triclinic Zn$_3$CdGa$_2$N$_2$O$_4$ (P1, #1), [100] axis strained uniaxially by +1.5% by HSE06 → calculated min. direct gap 2.135 eV
VNi5 (Cmmm) by PBEsol → DOS near E$_F$ (about ±0.2 eV) 1.081 states/eV per atom
cubic TaPt$_3$ (Fm-3m, #225) by MS-PBEl (remark: doubtful: it includes the strain energy of another functional's geometry) → formation energy -0.4 eV/atom
tetragonal PbCl$_2$F (I4/mmm, #139) by PBEsol → average volume per atom 32 Å³ per atom
monoclinic ordered Sn$_{0.75}$Ge$_{0.25}$O (P2/c, #13) by PBEsol → average nearest-neighbor distance at the 6-coordinate O site 2.418 angstrom
monoclinic LuC$_2$ (lutetium dicarbide) (C2/m, #12) by PET-OMat-S (machine-learned potential) → formation energy -0.3 eV/atom [experiment: LuC2 (I4/mmm): formation enthalpy -117 kJ/mol (298 K)]
trigonal Zn$_7$HgSe$_7$Te (P3m1, #156), [0001] axis strained uniaxially by +2% by PBEsol → strain energy 2.760 meV per atom, uniaxial normal stress (compression negative) 1.898 GPa
triclinic C$_{32}$H$_{34}$N$_2$O$_2$Se$_2$ (P-1, #2) by rVV10 → hole effective mass m$_h$* harmonically averaged over directions 4.580 m_e, Hill shear modulus 4.61 GPa, Young's modulus (Voigt–Reuss–Hill average) 12.41 GPa, Poisson's ratio (Hill) 0.345
rhombohedral Hf$_3$Ru$_4$Sb (R-3m, #166) by r2SCAN → calculated energy gap 0.0 eV
InGaS3 (P61) by GAM → hole effective mass m$_h$* harmonically averaged over directions 5.623 m_e
Au15AgSn4 (P4/mmm), on the lattice of Pd15AgSn4 by HSE06 → calculated energy gap 0.0 eV
monoclinic ordered Sr$_{0.5}$Ca$_{0.5}$P$_2$ (C2, #5), pressure: 1 GPa by vdW-DF3-opt1 (remark: doubtful: the k-mesh, or the interpolation on it, may be too coarse) → DOS near E$_F$ (about ±0.2 eV) 0.280 states/eV per atom
cubic Hf$_4$Se (Pm-3m, #221) by PBEsol → Poisson's ratio (Hill) 0.293, aggregate compressional wave velocity V$_P$ 4.222 km/s, aggregate shear-wave velocity V$_S$ 2.282 km/s, elastic-constant Debye temperature T$_D$ 266.3 K
tetragonal YbBiO$_4$ (I4$_1$/amd, #141) by r2SCAN → average volume per atom 15 Å³ per atom
cubic perovskite sodium niobium oxide, pressure: 4 GPa by PET-OMat-S+D3(BJ) (machine-learned potential) (remark: without LO-TO splitting) → highest-frequency Γ mode without LO–TO splitting 559 cm-1
FeCoPI, two-dimensional crystal, +2% in-plane biaxial strain by PBEsol (remark: doubtful) → work function Φ 3.1 eV
tetragonal CaNi$_2$As$_2$ (P4/nmm, #129), ε$_{biax}$ = -4.5% in the (001) plane by PBEsol+DMFT → largest lasting magnetic moment of any d shell in the paramagnetic regime 0.140 μ_B, largest instantaneous d-shell magnetic moment 0.999 μ_B, mass enhancement m*/m 1.337
brookite titania by TPSS → median energy of optical excitations 5.091 eV
rhombohedral Mg$_4$Pt$_2$Ag (R-3m, #166), ε$_{biax}$ = -1.6% in the (0001) plane by r2SCAN → average volume per atom 18 Å³ per atom
triclinic C$_{26}$H$_{16}$ (P-1, #2), pressure: 2 GPa by r²SCAN+D3(BJ) → unit cell dimension a 6.308 angstrom, length of lattice vector b 6.825 angstrom, lattice constant c 15.73 angstrom, D$_{calc}$ 1.628 g/cm3, mean nearest-neighbor separation 1.157 angstrom, minimum distance from C to its nearest neighbors 1.081 angstrom [experiment: C26H16 (P-1): a = 6.292, b = 7.673, c = 16.424 Å (single crystal, 123 K, single-crystal X-ray diffraction, on the paper's own axes)]
tetragonal Na$_2$SnBrI$_3$ (I4mm, #107), pressure: 3 GPa by HSE06 → conduction-band effective mass 0.09 m_e
InGaAl2BAs5 (Cm) by mBJ → hole effective mass m$_h$* harmonically averaged over directions 0.387 m_e
hexagonal AuInO$_2$ (P6$_3$/mmc, #194) by HSE06 → calculated energy gap 1.1 eV
B1 lead(II) telluride, [110]–[001] shear strain: +2.4% by HISS → calculated energy gap 1.1 eV [experiment: unstrained PbTe (rock salt, Fm-3m): band gap 0.31 eV (300 K)]